crystal & space group & case & measured & theory & remark & result \\
\hline
FeNiB2 & Pmn21 & S substituting for B (next to 2 B, 3 Fe and 4 Ni), 1 in 16 & - & r2SCAN+rVV10 & - & electronic density of states near the Fermi level (within about 0.4 eV) 0.458 states/eV per atom \\
GaInS$_{3}$ & R32 & - & GaInS3 (P61): band gap 2.73 eV (imaging spectroscopic ellipsometry) & HSE06@PBE & - & calculated bandgap energy 1.32 eV \\
TaSnS4 & P2/m & sheet, 3 layers & - & PBE+D3(BJ) & - & calculated bandgap energy 0.00 eV \\
InSc$_{2}$N$_{3}$ (100) surface & C2/m & 6.8 Å slab & - & DFT-LDA & doubtful: it includes the strain energy of another functional's geometry & E$_{surf}$ 1.24 J m⁻² \\
BaCa2Sb2 & P-3m1 & - & - & DFT-LDA & - & unit-cell edge length a 5.092 angstrom; unit cell dimension c 8.139 angstrom; density 4.189 g/cc; avg. NN distance r$_{NN}$ 3.179 angstrom; shortest interatomic distance d$_{min}$ 3.081 angstrom \\
MoB-type WB (110) surface & - & 4.4 Å slab & - & rev-vdW-DF2 & - & E$_{vac}$ − E$_{F}$ 5.03 eV \\
Na$_{2}$BrF (110) surface & P4/mmm & 8.4 Å slab & - & HSE06@PBE & - & electron affinity 1.84 eV \\
VTa$_{2}$N$_{3}$ (10$\bar{1}$1) surface & P$\bar{6}$2m & 9.6 Å slab & - & DFT (PBE) & - & electronic density of states near the Fermi level (within about 0.2 eV) 0.405 states/eV per atom \\
NbSbF (11$\bar{2}$0) surface & R3m & 7.6 Å slab & - & PET-MAD-S 1.6 (machine-learned potential) & - & E$_{surf}$ 0.39 J m⁻² \\
Fe4Ni & C2/m & - & - & DFT (PBEsol) & - & calculated bandgap energy 0.00 eV \\
Pt$_{3}$SrBa$_{2}$Sb$_{3}$ (10$\bar{1}$0) surface & R32 & 4.5 Å slab & - & optB88-vdW & doubtful: it includes the strain energy of another functional's geometry & E$_{surf}$ 0.72 J m⁻² \\
L12 Ni$_{3}$Fe & - & - & saturation moment per atom 1.2 μB (Cu3Au type, ordered, approximate) & BLYP & - & magnetization M 1.15 μB per atom \\
Hg$_{3}$AsSe$_{3}$SI & P6$_{3}$mc & - & - & PBEsol+D3(BJ) & - & hole effective mass m$_{h}$* harmonically averaged over directions 1.277 m_e \\
GaInSe$_{3}$ (11$\bar{2}$0) surface & R3c & 13.6 Å slab & - & r2SCAN meta-GGA & - & calculated direct gap E$_{g}$,dir 0.882 eV \\
BaSeS$_{3}$ (100) surface & P2$_{1}$/m & 5.4 Å slab & - & DFT (PBEsol) & - & electron affinity 3.61 eV \\
ZnCdMgO$_{3}$ & P2$_{1}$/m & - & - & r2SCAN meta-GGA & - & hole effective mass m$_{h}$* harmonically averaged over directions 0.937 m_e \\